Simulation summary

Q: What does r²SCAN give for ordered MgSe0.4Te0.6 (I-4m2, No. 119) (uniaxial strain ε = -1.6% along [001])?
A: The lattice constant a is 4.472 Å, the lattice constant c is 30.48 Å, the density is 3.608 g/cm³, the mean distance to the nearest neighbour is 2.691 Å, the shortest distance from Se to its first shell of neighbours is 2.602 Å and the longest distance from Se to its first shell of neighbours is 2.611 Å.

Q: What does r²SCAN give for CdHg5S2Te4 (P3m1, No. 156)?
A: The lattice constant a is 4.497 Å, the lattice constant c is 22.03 Å, the density is 7.271 g/cm³ and the mean distance to the nearest neighbour is 2.718 Å.

Task: estimate the r²SCAN result for ordered La3As1.5P0.5 (Cm, No. 8) (uniaxial strain ε = +0.5% along [100]).
Answer: lattice constant a 22.33 Å, lattice constant b 4.306 Å, lattice constant c 7.450 Å, density 5.362 g/cm³, mean distance to the nearest neighbour 2.975 Å and shortest distance from P to its first shell of neighbours 2.922 Å

Q: What does r²SCAN give for ordered Ga0.5Al0.5P (C2/m, No. 12) (at a pressure of 1 GPa)?
A: The lattice constant a is 13.04 Å, the lattice constant b is 3.837 Å, the lattice constant c is 6.643 Å, the density is 3.216 g/cm³, the mean distance to the nearest neighbour is 2.292 Å and the shortest distance from Ga to its first shell of neighbours is 2.379 Å.

Q: What does HSE06 give for Rb2CrF5 (P4/mmm, No. 123)?
A: The lattice constant a is 6.323 Å, the lattice constant c is 3.885 Å, the density is 3.399 g/cm³, the mean distance to the nearest neighbour is 2.171 Å, the shortest distance from F to its first shell of neighbours is 1.893 Å and the longest distance from F to its first shell of neighbours is 1.943 Å.

Q: What does HSE06 give for ordered Sn0.1Si0.3Ge0.6 (Cm, No. 8) (at a pressure of 4 GPa)?
A: The lattice constant a is 20.57 Å, the lattice constant b is 3.961 Å, the lattice constant c is 5.608 Å, the density is 4.822 g/cm³, the mean distance to the nearest neighbour is 2.384 Å and the shortest distance from Si to its first shell of neighbours is 2.362 Å.

Task: estimate the HSE06 result for MgHgZn2Te4 (P3m1, No. 156) (-3% (0001) biaxial strain).
Answer: lattice constant a 4.330 Å, lattice constant c 15.01 Å, density 5.901 g/cm³, mean distance to the nearest neighbour 2.680 Å, shortest distance from Te to its first shell of neighbours 2.652 Å and longest distance from Te to its first shell of neighbours 2.798 Å

Q: What does PBEsol give for HgCl3 (C2, No. 5) (remark: doubtful)?
A: The lattice constant a is 11.05 Å, the lattice constant b is 6.353 Å, the lattice constant c is 8.137 Å and the β of the conventional cell is 118.3 °.

Q: What does HSE06 give for Ga4AlPAs4 (R3m) (-0.75% biaxial strain in the (0001) plane)?
A: The lattice constant a is 3.959 Å, the lattice constant c is 48.99 Å, the density is 4.769 g/cm³, the mean distance to the nearest neighbour is 2.420 Å, the shortest distance from Ga to its first shell of neighbours is 2.407 Å and the longest distance from Ga to its first shell of neighbours is 2.459 Å.

Task: estimate the r²SCAN result for LaBiO2Se (P2_1/m, No. 11) (uniaxial strain ε = +3% along [001]).
Answer: lattice constant a 6.830 Å, lattice constant b 4.060 Å, lattice constant c 8.116 Å, density 7.111 g/cm³, mean distance to the nearest neighbour 2.488 Å and shortest distance from La to its first shell of neighbours 2.400 Å

Task: estimate the r²SCAN result for AcCuOTe (P4/nmm, No. 129).
Answer: lattice constant a 4.291 Å, lattice constant c 9.487 Å, density 8.255 g/cm³, mean distance to the nearest neighbour 2.571 Å, shortest distance from Te to its first shell of neighbours 2.658 Å and longest distance from Te to its first shell of neighbours 2.658 Å

Q: What does r²SCAN give for PtPdNi2Si2 (P4mm, No. 99) (uniaxial strain ε = +0.8% along [001])?
A: The lattice constant a is 3.533 Å, the lattice constant c is 6.068 Å, the density is 10.41 g/cm³, the mean distance to the nearest neighbour is 2.327 Å, the shortest distance from Pt to its first shell of neighbours is 2.387 Å and the longest distance from Pt to its first shell of neighbours is 2.989 Å.

Q: What does r²SCAN give for monoclinic barium carbonate (at a pressure of 4 GPa)?
A: The lattice constant a is 4.417 Å, the lattice constant b is 5.343 Å, the lattice constant c is 5.958 Å, the density is 4.736 g/cm³, the mean distance to the nearest neighbour is 1.564 Å and the shortest distance from C to its first shell of neighbours is 1.285 Å.
As measured, BaCO3 (witherite, Pnma) at ambient pressure has a density of 4.291 g/cm³.

Task: estimate the r²SCAN+D3(BJ) result for CuSiO3 (Pmma) (remark: not the ground state).
Answer: lattice constant a 8.598 Å, lattice constant b 2.829 Å, lattice constant c 4.622 Å, density 4.124 g/cm³, mean distance to the nearest neighbour 1.683 Å and shortest distance from Si to its first shell of neighbours 1.615 Å
Experiment gives CuSiO3 (Pmma) a = 8.774, b = 2.833, c = 4.636 Å (orthorhombic, CuGeO3 type, powder, standard setting, X-ray diffraction, on the paper's own axes).

Q: What does r²SCAN+D3(BJ) give for In4TeSe2S (Cm, No. 8) (-1.5% (100) biaxial strain)?
A: The lattice constant a is 17.47 Å, the lattice constant b is 4.002 Å, the lattice constant c is 6.915 Å, the density is 5.394 g/cm³, the mean distance to the nearest neighbour is 2.615 Å and the shortest distance from Se to its first shell of neighbours is 2.616 Å.

Task: estimate the rVV10 result for PbWS4 (P1, No. 1).
Answer: lattice constant a 3.485 Å, lattice constant b 6.132 Å, lattice constant c 6.895 Å, density 6.199 g/cm³, mean distance to the nearest neighbour 2.466 Å and mean distance from Pb to its 6 nearest neighbours 2.931 Å

Task: estimate the r²SCAN result for ScGa2AlN4 (Cmmm, No. 65).
Answer: lattice constant a 6.030 Å, lattice constant b 8.473 Å, lattice constant c 3.021 Å, density 5.754 g/cm³, mean distance to the nearest neighbour 2.082 Å and shortest distance from Ga to its first shell of neighbours 2.120 Å

Q: What does HSE06 give for Zr2Pt2GaSb (I-42d, No. 122) (at a pressure of 2 GPa)?
A: The lattice constant a is 6.246 Å, the lattice constant c is 12.48 Å, the density is 10.43 g/cm³, the mean distance to the nearest neighbour is 2.669 Å, the shortest distance from Ga to its first shell of neighbours is 2.690 Å and the longest distance from Ga to its first shell of neighbours is 2.690 Å.

Q: What does r²SCAN give for Al2SiS (I-42d)?
A: The lattice constant a is 5.545 Å, the lattice constant c is 11.27 Å, the density is 2.188 g/cm³, the mean distance to the nearest neighbour is 2.409 Å and the mean distance from Al to its 4 nearest neighbours is 2.414 Å.

Q: What does r²SCAN give for Rb2CdF4 (I4/mmm, No. 139)?
A: The lattice constant a is 4.410 Å, the lattice constant c is 13.90 Å, the density is 4.413 g/cm³, the mean distance to the nearest neighbour is 2.356 Å, the shortest distance from Cd to its first shell of neighbours is 2.205 Å and the longest distance from Cd to its first shell of neighbours is 2.212 Å.
Experiment gives Rb2CdF4 (I4/mmm) a = 4.414, c = 13.98 Å (K2NiF4 type).

Q: What does r²SCAN give for LaPd4Zn (Cmmm, No. 65)?
A: The lattice constant a is 5.552 Å, the lattice constant b is 8.746 Å, the lattice constant c is 4.466 Å, the density is 9.646 g/cm³, the mean distance to the nearest neighbour is 2.669 Å and the shortest distance from Zn to its first shell of neighbours is 2.590 Å.

Task: estimate the r²SCAN result for Cu2HgPbS4 (I-42m, No. 121).
Answer: lattice constant a 5.628 Å, lattice constant c 11.21 Å, density 6.200 g/cm³, mean distance to the nearest neighbour 2.371 Å, shortest distance from S to its first shell of neighbours 2.299 Å and longest distance from S to its first shell of neighbours 2.605 Å

Q: What does HSE06 give for chalcopyrite zinc tin nitride (-0.5% (001) biaxial strain)?
A: The lattice constant a is 4.725 Å, the lattice constant c is 9.613 Å, the density is 6.564 g/cm³, the mean distance to the nearest neighbour is 2.058 Å, the shortest distance from N to its first shell of neighbours is 2.058 Å and the longest distance from N to its first shell of neighbours is 2.058 Å.

Q: What does r²SCAN give for tetragonal yttrium dicarbide (-1% (001) biaxial strain)?
A: The lattice constant a is 3.640 Å, the lattice constant c is 6.191 Å, the density is 4.573 g/cm³, the mean distance to the nearest neighbour is 1.678 Å, the shortest distance from C to its first shell of neighbours is 1.293 Å and the longest distance from C to its first shell of neighbours is 1.293 Å.
As measured, unstrained YC2 (I4/mmm) has a = 3.677, c = 6.188 Å (diffraction). As measured, unstrained YC2 (tetragonal, I4/mmm) has a density of 4.53 g/cm³.

Task: estimate the r²SCAN result for CZSiS (Pmn2_1, No. 31) (+0.75% (001) biaxial strain).
Answer: lattice constant a 7.367 Å, lattice constant b 6.458 Å, lattice constant c 6.090 Å, density 3.998 g/cm³, mean distance to the nearest neighbour 2.205 Å and shortest distance from Cu to its first shell of neighbours 2.279 Å
Experiment gives Cu2ZnSiS4 (Pmn21) a = 7.437, b = 6.4, c = 6.139 Å (single crystal, 296 K, single-crystal X-ray diffraction, on the paper's own axes). Experiment gives unstrained Cu2ZnSiS4 (orthorhombic, Pmn21) a density of 3.964 g/cm³ (calculated from X-ray cell).

Q: What does PBEsol give for Mn2FeSi (Pmmm, No. 47) (remark: doubtful)?
A: The lattice constant a is 2.814 Å, the lattice constant b is 3.855 Å, the lattice constant c is 3.917 Å, the density is 7.574 g/cm³ and the mean distance to the nearest neighbour is 2.386 Å.

Task: estimate the PBEsol result for LaInTe2 (R3m).
Answer: lattice constant a 4.531 Å, lattice constant c 24.18 Å, density 5.897 g/cm³, mean distance to the nearest neighbour 3.233 Å and mean distance from La to its 6 nearest neighbours 3.198 Å

Q: What does r²SCAN give for ScSi2NbO8 (I-4, No. 82)?
A: The lattice constant a is 4.662 Å, the lattice constant c is 10.39 Å, the density is 4.737 g/cm³ and the mean distance to the nearest neighbour is 1.722 Å.

Task: estimate the r²SCAN result for BeS (P42/mnm).
Answer: lattice constant a 5.912 Å, lattice constant c 3.463 Å, density 2.254 g/cm³, mean distance to the nearest neighbour 2.088 Å, shortest distance from Be to its first shell of neighbours 2.088 Å and longest distance from Be to its first shell of neighbours 2.135 Å
Measurements on BeS (cubic, F-43m) find a density of 2.37 g/cm³ (theoretical density).

Task: estimate the r²SCAN result for Mg2YSi2 (P4/mmm, No. 123) (-0.8% (001) biaxial strain).
Answer: lattice constant a 4.139 Å, lattice constant c 5.799 Å, density 3.237 g/cm³, mean distance to the nearest neighbour 2.627 Å, shortest distance from Y to its first shell of neighbours 3.141 Å and longest distance from Y to its first shell of neighbours 3.141 Å

Q: What does r²SCAN+D3(BJ) give for C6H4ClNO2 (P1, No. 1) (at a pressure of 3 GPa)?
A: The lattice constant a is 3.408 Å, the lattice constant b is 6.582 Å, the lattice constant c is 6.719 Å, the density is 1.980 g/cm³, the mean distance to the nearest neighbour is 1.205 Å and the shortest distance from N to its first shell of neighbours is 1.326 Å.
When C6H4ClNO2 (P1) is measured, a = 3.678, b = 6.937, c = 7.037 Å (single crystal, 90 K, single-crystal X-ray diffraction, on the paper's own axes).

Q: What does r²SCAN give for MgZnAl (P-62m)?
A: The lattice constant a is 6.771 Å, the lattice constant c is 3.971 Å, the density is 3.686 g/cm³ and the mean distance to the nearest neighbour is 2.658 Å.